Calculations on CaSc₅Zn₆ (#71) with r²SCAN yield an atomic volume of 19.2 Å³/atom. With r2SCAN+rVV10, we obtain for C₁₄H₁₁AgN₆O₃ (#2) an atomic volume of 9.7 Å³/atom. With r²SCAN, we obtain for MgFePt2 (P4/mmm) an atomic volume of 14.8 Å³/atom. Calculations on LiNbPt₆ (#123) with r²SCAN yield an atomic volume of 14.9 Å³/atom. Calculations on Y2Pd2In (Cmmm) with r²SCAN yield an atomic volume of 22.5 Å³/atom. Calculations on MnPd₄Al₅ (#123) with r²SCAN yield an atomic volume of 14.2 Å³/atom. Calculations on Mg₅Ga₄ (#12) with r²SCAN yield an atomic volume of 20.0 Å³/atom. Experiment gives ScPt2Sn (Fm-3m) a volume of 17.28 Å³/atom (diffraction). With r²SCAN, we obtain for Heusler ScPt₂Sn an atomic volume of 17.7 Å³/atom. With r²SCAN, we obtain for Sr2ScHfO6 (C2/m) an atomic volume of 13.7 Å³/atom. Calculations on Cs₂Ac₂PaSe₆ (#12) with r2SCAN+rVV10 yield an atomic volume of 39.6 Å³/atom. Calculations on AgMg₃Se₄ (#221) with r²SCAN yield an atomic volume of 20.5 Å³/atom. With r2SCAN+rVV10, we obtain for C₁₆H₁₄Cr₂O₄Se (#15) an atomic volume of 10.6 Å³/atom. Calculations on SrYPt₁₀ (#47) with r²SCAN yield an atomic volume of 18.4 Å³/atom. With r2SCAN+rVV10, we obtain for PtInF₆ (#12) an atomic volume of 13.9 Å³/atom. Calculations on MnNiRh₃ (#62) with r²SCAN yield an atomic volume of 13.1 Å³/atom. Calculations on AcB₂O₄I (#2) with r²SCAN yield an atomic volume of 16.2 Å³/atom.